aluminium nitride (AlN) (Fm-3m, #225), biaxially strained by +2.4% in the (001) plane, cell otherwise fixed / r²SCANh / calculated Eg (direct): 6.586 eV; vs measured: AlN (F-43m): smallest direct gap = 5.93 eV (film, spectroscopic ellipsometry)
Rb2TlInO4 (P2/m), +2% biaxial strain in the (010) plane, other dimensions held / r²SCAN+D3(BJ)-ATM / calculated Eg (direct): 1.711 eV
InGa4As2Sb3 (Imm2), -1% biaxial strain in the (001) plane / HISS / calculated Eg (direct): 0.875 eV / ΔE vs. the undeformed cell: 1.827 meV atom⁻¹ / average of the two in-plane principal stresses (tension taken as positive): -1.100 GPa
SrGa4O7 (C2/c, #15), uniaxial [001] strain of +1.6% / HSE06 hybrid DFT / calculated Eg (direct): 4.382 eV / ΔE vs. the undeformed cell: 1.691 meV atom⁻¹ / applied uniaxial stress (σ > 0 for tension): 2.371 GPa
ordered ZnGeP1.5Sb0.5 (C2, #5), uniaxial [010] strain of -1.2% / HSE06 hybrid DFT / calculated Eg (direct): 1.427 eV / ΔE vs. the undeformed cell: 0.831 meV atom⁻¹ / applied uniaxial stress (σ > 0 for tension): -1.004 GPa
ScZnAlO4 (R3m, #160), uniaxial [0001] strain of +2.4% / DD-RSH-CAM / calculated Eg (direct): 6.465 eV
CaMg3P2N6 (P1, #1) / DFT-LDA / calculated Eg (direct): 3.977 eV
boron trisulfide (B2S3) (Cmc21, #36) / r²SCAN+D3(BJ) / calculated Eg (direct): 2.339 eV
W3MoSe8 (P-6m2) / PBE0 / calculated Eg (direct): 2.449 eV
BiAsSeTe2 (R-3m, #166), lattice fixed to that of BiSbSeTe2 / HISS+SOC / calculated Eg (direct): 0.299 eV
AgHg2GaSe3S (Cm, #8) / evGW@r²SCAN / calculated Eg (direct): 0.484 eV
Cs2GaCl5 (I4mm, #107), lattice fixed to that of Cs2InCl5 / HSE06 hybrid DFT / calculated Eg (direct): 4.958 eV